cubic PbVO₃ in Pm3̄m, keeping the BaVO₃ lattice | SCAN | calculated E_gap 0.00 eV
La₃AuN₃ in P4/mmm, uniaxial [100] strain of +1.5% | HSE03+SOC | calculated E_gap 0.00 eV
ilmenite-type calcium stannate, [11̄00], [112̄0] shear strain component = +0.75% | DFT-HSE06 | calculated E_gap 4.73 eV [experimental value: unstrained CaSnO3 (R-3): band gap 4.4 eV (powder, optical absorption)]
Cr₃PtAu₄ in P2/m, uniaxial [100] strain of +1.2% | PBEsol+DMFT | calculated E_gap 0.00 eV
BaTa4C6 in P4/mmm, +2% uniaxial strain along [110] | DFT-HSE06 | calculated E_gap 0.00 eV
PbGe2Si5 in Pmm2, at 8 GPa | AM05 | calculated E_gap 0.00 eV
Pd6AlSn in Amm2 | DFT-HSE06 | calculated E_gap 0.00 eV
Ga₂Si₂O₇ in C2/m | SCAN | calculated E_gap 4.45 eV
BaSiP₂O₈ in C2/m | DD-RSH-CAM | calculated E_gap 9.89 eV
C₁₀H₈Cl₂F₂N₂Pt in P1̄, external pressure of 1 GPa | HSE06+D3(BJ) | calculated E_gap 3.67 eV
BaPb₃ in R3̄m, (0001)-plane biaxial strain: +1.6% | PBEsol+D3 | calculated E_gap 0.00 eV [experimental value: unstrained BaPb3 (R-3m): band gap 0 eV (a metal, no gap)]
NaBa4Ta3O12 in Im-3m | r²SCAN+rVV10 | calculated E_gap 3.53 eV
ordered Ti₀.₅Zr₀.₅S₁.₇₅Se₀.₂₅ in P3m1 | HSE06+D3(BJ) | calculated E_gap 0.63 eV
cadmium orthogermanate in I4̄2d | r²SCANh | calculated E_gap 2.43 eV [experimental value: Cd2GeO4 (Pnma): band gap 3.15 eV (powder, photoelectrolysis spectra)]
HgCl2 in Pnma, +1.5% biaxial strain in the (100) plane | r²SCAN+D3(BJ) | calculated E_gap 3.22 eV [experimental value: unstrained HgCl2 (Pnma): band gap 4.4 eV]
In2NBi in P3m1, on the lattice of In2NSb | DFT (LDA) | calculated E_gap 0.00 eV
α-TeVO₄ in P2₁/c, (100)-plane biaxial strain: +1.5% | DFT-PBEsol | calculated E_gap 0.16 eV
Mg₂Sc₂Li in I4/mmm, (100)-plane biaxial strain: +3% | DFT-PBEsol | calculated E_gap 0.00 eV
K₂LiAgPbO₄ in Cm, keeping the K₂NaLiPbO₄ lattice | DFT-HSE06 | calculated E_gap 1.58 eV
C24H28N2O4 in C2/c, at 2 GPa | r²SCAN+rVV10 | calculated E_gap 1.60 eV
monoclinic lanthanum niobate | DSH | calculated E_gap 6.73 eV [experimental value: band gap 4.35 eV (monoclinic fergusonite, powder, UV-vis diffuse reflectance)]
D019 Ni₃In, external pressure of 12 GPa | DFT-PBEsol | calculated E_gap 0.00 eV [experimental value: Ni3In (P63/mmc) at ambient pressure: band gap 0 eV (a metal, no gap)]
manganese(II) perrhenate in P3̄m1, (0001)-plane biaxial strain: +1% | DFT-HSE06 (remark: not the ground state) | calculated E_gap 3.54 eV
zircon-type bismuth vanadate, +2.25% strain along [001], no Poisson relaxation | HSEsol | calculated E_gap 3.86 eV
Zr₃Se in Cmcm, +4.5% strain along [010], no Poisson relaxation | DFT-HSE06 | calculated E_gap 0.00 eV
K2MgBr2Cl2 in I4/mmm | DD-RSH-CAM | calculated E_gap 7.57 eV
In₆AlPSb₆ in Imm2, keeping the Ga₆AlPSb₆ lattice | HISS | calculated E_gap 0.73 eV
87R-silicon carbide in R3m, (0001)-plane biaxial strain: +2.4% | DFT-HSE06 | calculated E_gap 2.74 eV [experimental value: unstrained SiC (6H, P63mc): band gap 3.02 eV (298 K)]
CaLaAlSn in Amm2, on the lattice of CaLaGaSn | DFT-HSE06 | calculated E_gap 0.00 eV
SrRuFeP₂ in I4̄m2 | DFT-HSE06 | calculated E_gap 0.00 eV
TiCu₂Pt in P4/mmm | DFT-PBEsol | calculated E_gap 0.00 eV
spinel zinc gallate in Fd3̄m, (001)-plane biaxial strain: +1.5% | DFT-r2SCAN | calculated E_gap 3.08 eV